DFT results

1. rhombohedral YOF (R-3m), +1.2% biaxial strain in the (0001) plane: GGA-PBE calculated Eg (direct) 4.996 eV [expt.: unstrained YOF (R-3m): band gap 7.2 eV (powder)]
2. tetragonal K₃Cl₂Br (#139), ε = +3% along [110], all other strain components zero: HSE06@PBE calculated Eg (direct) 5.878 eV